crystal; space group; case; theory; result; experiment
ZrTi2Se6; R-3; -; r2SCAN+D3(BJ); "lattice constant a 6.283 angstrom; cell parameter along the c axis 18.23 angstrom; crystal density 5.283 g cm⁻³; mean nearest-neighbor separation 2.573 angstrom; minimum first-shell distance around Se 2.562 angstrom; longest Se bond length in the first coordination shell 2.663 angstrom"; -
TaO; P4/nmm; +1.2% uniaxial strain along [001]; DFT (r2SCAN); "lattice constant a 2.842 angstrom; cell parameter along the c axis 5.703 angstrom; crystal density 14.20 g cm⁻³; mean nearest-neighbor separation 2.182 angstrom; minimum first-shell distance around Ta 2.182 angstrom; longest Ta bond length in the first coordination shell 2.454 angstrom"; -
TiGaSi; Cmcm; at 3 GPa; DFT (r2SCAN); "lattice constant a 3.624 angstrom; b 13.44 angstrom; cell parameter along the c axis 3.597 angstrom; crystal density 5.522 g cm⁻³; mean nearest-neighbor separation 2.532 angstrom; minimum first-shell distance around Ga 2.554 angstrom"; -
Sb6S3Se2Te4; Cm; at 4.5 GPa; rVV10; "lattice constant a 21.29 angstrom; b 4.092 angstrom; cell parameter along the c axis 9.773 angstrom; crystal density 6.036 g cm⁻³; mean nearest-neighbor separation 2.825 angstrom; minimum first-shell distance around Te 2.950 angstrom"; -
CuSe2; P63/mmc; -; DFT (r2SCAN); "lattice constant a 3.838 angstrom; cell parameter along the c axis 9.744 angstrom; crystal density 5.918 g cm⁻³; mean nearest-neighbor separation 2.421 angstrom"; -
HfTa2Nb3C6; P4mm; -; DFT (r2SCAN); "lattice constant a 3.185 angstrom; cell parameter along the c axis 13.47 angstrom; crystal density 10.83 g cm⁻³; mean nearest-neighbor separation 2.227 angstrom"; -
Rb2SCl6; Fm-3m; -; DFT (r2SCAN); "lattice constant a 9.951 angstrom; crystal density 2.802 g cm⁻³; mean nearest-neighbor separation 2.598 angstrom; minimum first-shell distance around Rb 3.522 angstrom; longest Rb bond length in the first coordination shell 3.522 angstrom"; -
PtGaGe; F-43m; -; DFT (r2SCAN); "lattice constant a 5.968 angstrom; crystal density 10.55 g cm⁻³; mean nearest-neighbor separation 2.584 angstrom; mean Ga–neighbor distance (4 nearest neighbors) 2.584 angstrom"; -
ordered Sc0.875In0.125N; Cmmm; -; DFT (r2SCAN); "lattice constant a 6.387 angstrom; b 9.045 angstrom; cell parameter along the c axis 6.389 angstrom; crystal density 4.873 g cm⁻³; mean nearest-neighbor separation 2.229 angstrom"; -
K3Ag3As2; R-3m; -; DFT (r2SCAN); "lattice constant a 5.972 angstrom; cell parameter along the c axis 21.46 angstrom; crystal density 4.440 g cm⁻³; mean nearest-neighbor separation 2.899 angstrom"; a = 5.99, c = 21.35 Å (diffraction)
Hg6Se4TeS; Cm; -; DFT (r2SCAN); "lattice constant a 22.79 angstrom; b 4.389 angstrom; cell parameter along the c axis 7.596 angstrom; crystal density 7.780 g cm⁻³; mean nearest-neighbor separation 2.644 angstrom; angle β between the conventional lattice vectors a and c 109.4 deg"; -
CaZnGa3; I-4m2; -; DFT (r2SCAN); "lattice constant a 4.180 angstrom; cell parameter along the c axis 10.90 angstrom; crystal density 5.483 g cm⁻³; mean nearest-neighbor separation 2.653 angstrom"; -
AlPO4; P21; +2.4% biaxial strain in the (001) plane; hybrid DFT (HSE06); "lattice constant a 5.204 angstrom; b 8.652 angstrom; cell parameter along the c axis 5.145 angstrom; crystal density 2.025 g cm⁻³; mean nearest-neighbor separation 1.555 angstrom; minimum first-shell distance around Al 1.728 angstrom"; unstrained AlPO4 (berlinite, P3121): density 2.62 g/cm³ (298 K)
ordered In0.5Ga0.5Se; P3m1; at 1.5 GPa; HSE06+D3; "lattice constant a 3.849 angstrom; cell parameter along the c axis 16.14 angstrom; crystal density 5.494 g cm⁻³; mean nearest-neighbor separation 2.537 angstrom; minimum first-shell distance around Ga 2.480 angstrom; longest Ga bond length in the first coordination shell 2.604 angstrom"; -
ordered Ga0.75Al0.25Sb; Amm2; -; DFT (r2SCAN); "lattice constant a 4.349 angstrom; b 8.692 angstrom; cell parameter along the c axis 12.27 angstrom; crystal density 5.177 g cm⁻³; mean nearest-neighbor separation 2.657 angstrom; mean Sb–neighbor distance (4 nearest neighbors) 2.661 angstrom"; -
ordered In0.5Ga0.25Al0.25Sb0.75As0.25; P1; -1% biaxial strain in the (001) plane; DFT (r2SCAN); "lattice constant a 6.181 angstrom; b 6.183 angstrom; cell parameter along the c axis 7.623 angstrom; crystal density 5.317 g cm⁻³; mean nearest-neighbor separation 2.588 angstrom; minimum first-shell distance around Al 2.475 angstrom"; -
Ta2Sn2S7Se; P3m1; -0.75% uniaxial strain along [11-20]; r2SCAN+D3(BJ); "lattice constant a 3.529 angstrom; cell parameter along the c axis 23.96 angstrom; crystal density 5.828 g cm⁻³; mean nearest-neighbor separation 2.519 angstrom; minimum first-shell distance around S 2.484 angstrom; longest S bond length in the first coordination shell 2.540 angstrom"; -
NaSr2AcTe2Se2; P2/m; +1% uniaxial strain along [010]; DFT (r2SCAN); "lattice constant a 7.944 angstrom; b 4.600 angstrom; cell parameter along the c axis 7.987 angstrom; crystal density 5.112 g cm⁻³; mean nearest-neighbor separation 3.187 angstrom; minimum first-shell distance around Se 3.183 angstrom"; -
KHCl2; R-3m; -; DFT (r2SCAN); "lattice constant a 4.871 angstrom; cell parameter along the c axis 17.95 angstrom; crystal density 1.499 g cm⁻³; mean nearest-neighbor separation 1.954 angstrom"; -
AlGa2P2Sb; Cm; -1% biaxial strain in the (100) plane; DFT (r2SCAN); "lattice constant a 13.35 angstrom; b 3.979 angstrom; cell parameter along the c axis 5.629 angstrom; crystal density 4.286 g cm⁻³; mean nearest-neighbor separation 2.401 angstrom; minimum first-shell distance around Sb 2.574 angstrom"; -
TaMo5; Cmmm; +2% biaxial strain in the (001) plane; DFT (r2SCAN); "lattice constant a 4.573 angstrom; b 9.712 angstrom; cell parameter along the c axis 4.408 angstrom; crystal density 11.21 g cm⁻³; mean nearest-neighbor separation 2.722 angstrom; minimum first-shell distance around Mo 2.710 angstrom"; -
NiPd4Bi; C2/m; -; DFT (r2SCAN); "lattice constant a 4.856 angstrom; b 8.594 angstrom; cell parameter along the c axis 4.780 angstrom; crystal density 12.21 g cm⁻³; mean nearest-neighbor separation 2.775 angstrom; mean Ni–neighbor distance (12 nearest neighbors) 2.804 angstrom"; -
CdTa2O6; C2/m; -; DFT (r2SCAN); "lattice constant a 9.972 angstrom; b 3.792 angstrom; cell parameter along the c axis 7.053 angstrom; crystal density 7.889 g cm⁻³; mean nearest-neighbor separation 1.912 angstrom; angle β between the conventional lattice vectors a and c 115.8 deg"; -
KSrNb2O6; P4/mmm; -; DFT-PBEsol; "lattice constant a 5.658 angstrom; cell parameter along the c axis 4.001 angstrom; crystal density 5.295 g cm⁻³; mean nearest-neighbor separation 2.163 angstrom"; -
rhombohedral LaFeO3; R-3c; -; DFT (r2SCAN); "lattice constant a 5.611 angstrom; cell parameter along the c axis 13.44 angstrom; crystal density 6.600 g cm⁻³; mean nearest-neighbor separation 2.088 angstrom; mean La–neighbor distance (9 nearest neighbors) 2.662 angstrom"; LaFeO3 (orthorhombic perovskite, Pbnm, Pnma): density 6.705 g/cm³ (powder, XRD Rietveld refinement)
WVTe4; Amm2; -; r2SCAN+rVV10; "lattice constant a 14.08 angstrom; b 3.570 angstrom; cell parameter along the c axis 6.182 angstrom; crystal density 7.964 g cm⁻³; mean nearest-neighbor separation 2.713 angstrom; mean V–neighbor distance (6 nearest neighbors) 2.699 angstrom"; -
ordered Ac2Se1.5S0.5Te; Cm; -0.5% uniaxial strain along [010]; DFT-PBEsol; "lattice constant a 18.03 angstrom; b 4.941 angstrom; cell parameter along the c axis 8.636 angstrom; crystal density 7.036 g cm⁻³; mean nearest-neighbor separation 3.069 angstrom; minimum first-shell distance around S 2.934 angstrom"; -
ordered Ge0.5Si0.5O2; Cmmm; -3% biaxial strain in the (001) plane; DFT (r2SCAN); "lattice constant a 5.866 angstrom; b 5.929 angstrom; cell parameter along the c axis 2.828 angstrom; crystal density 5.561 g cm⁻³; mean nearest-neighbor separation 1.774 angstrom; minimum first-shell distance around Ge 1.849 angstrom"; -
MgGeN2; R-3m; -; DFT (r2SCAN); "lattice constant a 2.960 angstrom; cell parameter along the c axis 14.86 angstrom; crystal density 5.518 g cm⁻³; mean nearest-neighbor separation 2.075 angstrom; minimum first-shell distance around Mg 2.190 angstrom; longest Mg bond length in the first coordination shell 2.190 angstrom"; MgGeN2 (Pna21): density 4.41 g/cm³ (X-ray density, X-ray powder diffraction)
SrMoF6; I4/m; +1% uniaxial strain along [110]; DFT (r2SCAN); "lattice constant a 6.207 angstrom; cell parameter along the c axis 8.733 angstrom; crystal density 2.938 g cm⁻³; mean nearest-neighbor separation 2.012 angstrom; minimum first-shell distance around Sr 2.397 angstrom; longest Sr bond length in the first coordination shell 2.469 angstrom"; -
TiWCu; P4/nmm; -; DFT (r2SCAN); "lattice constant a 3.145 angstrom; cell parameter along the c axis 8.841 angstrom; crystal density 11.21 g cm⁻³; mean nearest-neighbor separation 2.632 angstrom"; -
Nb2MoO8; P1; +2.4% biaxial strain in the (001) plane; DFT (r2SCAN); "lattice constant a 3.947 angstrom; b 4.077 angstrom; cell parameter along the c axis 10.12 angstrom; crystal density 4.260 g cm⁻³; mean nearest-neighbor separation 1.822 angstrom; minimum first-shell distance around O 1.713 angstrom"; -